PBE predicts that orthorhombic cesium telluride (Cs2Te) (space group Pnma) has a mean atomic volume of 54.8 Å³/atom.
r2SCAN predicts that Mo3BC (space group Cmcm) has a mean atomic volume of 11.6 Å³/atom.
r2SCAN+rVV10 predicts that orthorhombic GdSeI (space group Pmmn) has a mean atomic volume of 35.9 Å³/atom.
r2SCAN gives tetragonal TaVSi (space group I4/mmm) a mean atomic volume of 14.6 Å³/atom.
Experiment gives PdS2 (Pbca) a volume of 18.99 Å³/atom (diffraction). r2SCAN+rVV10 predicts that orthorhombic palladium disulfide has a mean atomic volume of 19.1 Å³/atom.
PBE predicts that Nb2Ir2BeGa2 (space group P-4m2) has a mean atomic volume of 15.9 Å³/atom.
r2SCAN predicts that orthorhombic Rb2PtO2 (space group Immm) (non-spin-polarized) has a mean atomic volume of 19.0 Å³/atom.
Experimentally, TlReO4 (P21/c) has a volume of 18.22 Å³/atom (diffraction). r2SCAN predicts that tetragonal thallium perrhenate (TlReO4) (space group I4_1/a) has a mean atomic volume of 18.2 Å³/atom.
r2SCAN+U gives rhombohedral NaVMoCl6 (space group R3) a mean atomic volume of 23.3 Å³/atom.
r2SCAN predicts that KCuF4 (space group Cmcm) has a mean atomic volume of 14.4 Å³/atom.
r2SCAN gives hexagonal LuYOs6B4 (space group P6/mmm) a mean atomic volume of 13.2 Å³/atom.
r2SCAN gives tetragonal RbLiSe (space group P4/nmm) a mean atomic volume of 26.6 Å³/atom.
Measurements on P (Cmce) find a volume of 19.03 Å³/atom (293 K, diffraction). PBE gives simple cubic phosphorus a mean atomic volume of 14.6 Å³/atom.
r2SCAN+U predicts that tetragonal Sr3MnAsF5 (space group P4/nmm) has a mean atomic volume of 17.7 Å³/atom.
Experiment gives OsB2 (Pmmn) a volume of 9.14 Å³/atom (diffraction). PBE gives orthorhombic osmium diboride (space group Pmmn) a mean atomic volume of 9.2 Å³/atom.
r2SCAN gives UIr2As2 (space group P4/nmm) a mean atomic volume of 18.1 Å³/atom.
r2SCAN gives orthorhombic Ti8NbN (space group Cmcm) a mean atomic volume of 16.1 Å³/atom.
r2SCAN+D4 gives triclinic C4H10O3Se3 (space group P1) a mean atomic volume of 12.3 Å³/atom.
In the lab, Cs2HfI6 (Fm-3m) shows a volume of 43.46 Å³/atom (diffraction). PBE predicts that cubic cesium hafnium iodide (Cs2HfI6) (space group Fm-3m) has a mean atomic volume of 48.1 Å³/atom.
As measured, EuAsO4 (I41/amd) has a volume of 13.62 Å³/atom (295 K, diffraction). r2SCAN+rVV10 gives xenotime-type europium arsenate a mean atomic volume of 13.6 Å³/atom.
r2SCAN+rVV10 predicts that hexagonal TlYSe2 (space group P6_3/mmc) has a mean atomic volume of 28.6 Å³/atom.
r2SCAN gives hexagonal LiDyS2 (space group P6_3mc) a mean atomic volume of 20.6 Å³/atom.
r2SCAN+U gives ZnCoF5 (space group C2/c) (no spin) a mean atomic volume of 11.3 Å³/atom.
r2SCAN predicts that RbU2O6 (space group Pmc21) has a mean atomic volume of 17.7 Å³/atom.